Calculations on orthorhombic silicon diselenide (space group Ibam) with DFT (PBE) yield a V/N of 36.9 Å3/atom. When SiSe2 (Ibam) is measured, the volume is 28.25 Å³/atom (diffraction).
Calculations on wurtzite copper hydride with LAK yield a V/N of 8.4 Å3/atom. Experimentally, it has a volume of 8.36 Å³/atom (diffraction).